| compound | symmetry | case | functional | result | experiment |
|---|---|---|---|---|---|
| barium titanium zirconium oxide (Ba2TiZrO6) | P4/mmm | pressure: 6 GPa | DFT (PBEsol) | lattice constant a 4.060 Å; lattice constant c 8.053 Å; density 6.377 g/cm³; mean distance to the nearest neighbour 2.152 Å; shortest distance from Ba to its first shell of neighbours 2.805 Å; longest distance from Ba to its first shell of neighbours 2.914 Å | - |
| HInO2 | Pmn2_1 | uniaxial [001] strain of -3% | DFT (PBEsol) | lattice constant a 3.317 Å; lattice constant b 4.611 Å; lattice constant c 5.136 Å; density 6.250 g/cm³; mean distance to the nearest neighbour 1.426 Å; shortest distance from O to its first shell of neighbours 1.088 Å | HInO2 (Pmn21): a = 3.27, b = 4.56, c = 5.26 Å (diffraction, on the paper's own axes); unstrained HInO2 (Pmn21): density = 6.25 g/cm³ (X-ray density) |
| barium hafnium titanium oxide (Ba3HfTi2O9) | Amm2 | - | DFT (r2SCAN) | lattice constant a 12.04 Å; lattice constant b 5.801 Å; lattice constant c 5.830 Å; density 6.768 g/cm³; mean distance to the nearest neighbour 2.108 Å | - |
| ZrTiSi2 | Pm | - | DFT (PBEsol) | lattice constant a 5.137 Å; lattice constant b 3.702 Å; lattice constant c 13.43 Å; density 5.077 g/cm³; mean distance to the nearest neighbour 2.527 Å; β of the conventional cell 90.65 ° | - |
| lithium vanadium iron oxide (Li3V4FeO12) | C2 | - | PBE+U | lattice constant a 10.80 Å; lattice constant b 8.532 Å; lattice constant c 5.643 Å; β of the conventional cell 112.0 ° | - |
| Ta2CN | P4/nmm | - | DFT (PBE) | lattice constant a 3.142 Å; lattice constant c 8.942 Å; density 14.60 g/cm³; mean distance to the nearest neighbour 2.202 Å; shortest distance from C to its first shell of neighbours 2.188 Å; longest distance from C to its first shell of neighbours 2.222 Å | - |
| intermetallic MnFe2Ni3 | P4/mmm | (001) in-plane biaxial strain of -0.5% | DFT (PBEsol) | lattice constant a 2.440 Å; lattice constant c 10.75 Å; density 8.892 g/cm³; mean distance to the nearest neighbour 2.440 Å; shortest distance from Fe to its first shell of neighbours 2.440 Å; longest distance from Fe to its first shell of neighbours 2.507 Å | - |
| tantalum niobium oxide (TaNbO4) | Pmn2_1 | - | DFT (PBEsol) | lattice constant a 2.874 Å; lattice constant b 9.890 Å; lattice constant c 4.932 Å; density 8.004 g/cm³; mean distance to the nearest neighbour 1.988 Å | - |
| intermetallic MoCoCu2 | Amm2 | - | DFT (PBE) | lattice constant a 4.294 Å; lattice constant b 5.137 Å; lattice constant c 9.153 Å; density 9.277 g/cm³; mean distance to the nearest neighbour 2.539 Å; shortest distance from Co to its first shell of neighbours 2.569 Å | - |
| tin oxide (Sn6O) | P-31m | pressure: 4 GPa | DFT (PBEsol) | lattice constant a 5.858 Å; lattice constant c 5.224 Å; density 7.789 g/cm³; mean distance to the nearest neighbour 2.430 Å; shortest distance from O to its first shell of neighbours 2.430 Å; longest distance from O to its first shell of neighbours 2.430 Å | - |
| tetrairon nitride | Pm-3m | - | DFT (LDA) | lattice constant a 3.645 Å; density 8.138 g/cm³; mean distance to the nearest neighbour 1.974 Å | a = 3.795 Å (antiperovskite, bulk), density = 7212 kg/m³ (E2_1 cubic) |
| cubic SrNbO3 | - | uniaxial [111] strain of +2.4% | DFT (PBEsol) | lattice constant a 4.028 Å; density 5.810 g/cm³; mean distance to the nearest neighbour 2.175 Å; shortest distance from O to its first shell of neighbours 2.014 Å; longest distance from O to its first shell of neighbours 2.014 Å; mean transverse strain -0.855 % | unstrained SrNbO3 (cubic perovskite, Pm-3m): a = 4.023 Å |